Calculations on Mn₃CoNi₄ in P4/mmm with r2SCAN+SOC yield a magnetic moment of 1.82 μB per atom.
With r²SCAN, we obtain for FeCoSi in P3m1 (+2% biaxial strain in the (11-20) plane) a magnetic moment of 1.00 μB per atom.
Calculations on Mn₂Pt₃Ni₅ in P4/mmm with PBEsol yield a magnetic moment of 0.99 μB per atom.
Calculations on Mn₃Fe₂Pd in P3m1 with AM05 (remark: not the ground state) yield a magnetic moment of 2.68 μB per atom.
With r²SCAN, we obtain for FeNi2B in Pnma a magnetic moment of 0.79 μB per atom.
With HSE06, we obtain for CoPt₂Ni₉ in P-3m1 (+1% (0001) biaxial strain) a magnetic moment of 0.91 μB per atom.
With PBEsol, we obtain for BaY₂FeO₆ in R-3 a magnetic moment of 0.20 μB per atom.
Calculations on Np2Ni2In in P4/mbm (+1.2% uniaxial strain along [110]) with r²SCAN (remark: not the ground state) yield a magnetic moment of 1.49 μB per atom.
When GdF3 (Pnma) is measured, the saturation moment per atom is 1.75 μB (powder, 2 K, VSM magnetometry). With mBEEF, we obtain for GdF₃ in P6₃/mmc a magnetic moment of 1.75 μB per atom.
With PBEsol, we obtain for MnSnPAs in I212121 (remark: not the ground state) a magnetic moment of 0.78 μB per atom.
With LDA, we obtain for Ba3Cr2O8 in R-3m (+0.75% biaxial strain in the (10-10) plane) a magnetic moment of 0.15 μB per atom.
Calculations on Mn2Rh3Sb in P-3m1 (+3% biaxial strain in the (0001) plane) with HSE06 yield a magnetic moment of 1.70 μB per atom.
Calculations on thortveitite-type Cu₂As₂O₇ (+0.8% strain applied along the [001] axis) with r²SCAN yield a magnetic moment of 0.18 μB per atom.
Calculations on CoPt₂Ni₈ in C2/m with HSE06 yield a magnetic moment of 0.88 μB per atom.
Calculations on VNbTaO₆ in P4₂nm (moments aligned ferromagnetically) with r²SCAN yield a magnetic moment of 0.33 μB per atom.
Calculations on Ca₃CoO in Pm-3m (collinear up-up-down state) with LDA yield a magnetic moment of 0.06 μB per atom.
Calculations on VMnIrRh in Pmmm (+1.5% biaxial strain in the (001) plane) with v2-sregTM (remark: doubtful) yield a magnetic moment of 0.41 μB per atom.
Calculations on TaFeAs in P-62m with r²SCAN (remark: doubtful: it relaxed to a cell whose proportions differ from the given one's by over 8%) yield a magnetic moment of 0.78 μB per atom.
Calculations on TiCo7 in Fm-3m with r2SCAN-L (remark: doubtful) yield a magnetic moment of 1.24 μB per atom.
Calculations on Cr₄SnS₈ in F-43m (noncoplanar tetrahedral spin state) with LDA yield a magnetic moment of 0.00 μB per atom.
With r²SCAN, we obtain for Cs₂MoCl₄IBr in I4mm a magnetic moment of 0.22 μB per atom.
Calculations on Sr₂NiO₄ in I4/mmm (ferromagnetic (110) planes stacked antiferromagnetically) with r²SCAN yield a magnetic moment of 0.00 μB per atom.
With optB88-vdW, we obtain for CoRh4 in I4/m a magnetic moment of 0.38 μB per atom.
With HSE06, we obtain for ordered PuAs₀.₇₅P₀.₂₅ in Pm-3m (remark: doubtful: the cells may be in different spin or electronic states, so their differences needn't come from the stated change) a magnetic moment of 2.49 μB per atom.
With PBEsol, we obtain for MnAg4Sn in R3m a magnetic moment of 0.00 μB per atom.
Calculations on Fe3Ni5 in R-3m (+1.6% biaxial strain in the (0001) plane) with PBEsol yield a magnetic moment of 1.35 μB per atom.
With optB88-vdW, we obtain for MnFe₄ in C2/m a magnetic moment of 1.84 μB per atom.
Calculations on RbMnSb in P4/nmm with SCAN yield a magnetic moment of 0.00 μB per atom.
Calculations on CeFe₂Zn₃ in P6/mmm with r2SCAN+SOC (remark: doubtful) yield a magnetic moment of 0.00 μB per atom.
As measured, Ba3CoTa2O9 (P-3m1) has a saturation moment per atom of 0.1033 μB (hexagonal (trigonal) triple perovskite, powder, 2.1 K, magnetisation isotherm). With HSE06, we obtain for triple perovskite Ba₃CoTa₂O₉ a magnetic moment of 0.20 μB per atom.
Calculations on C15 EuRh₂ (-2.4% (001) biaxial strain) with BEEF-vdW yield a magnetic moment of 2.14 μB per atom.
Calculations on ZrTaCr₂C₄ in R-3m with HLE17 yield a magnetic moment of 0.57 μB per atom.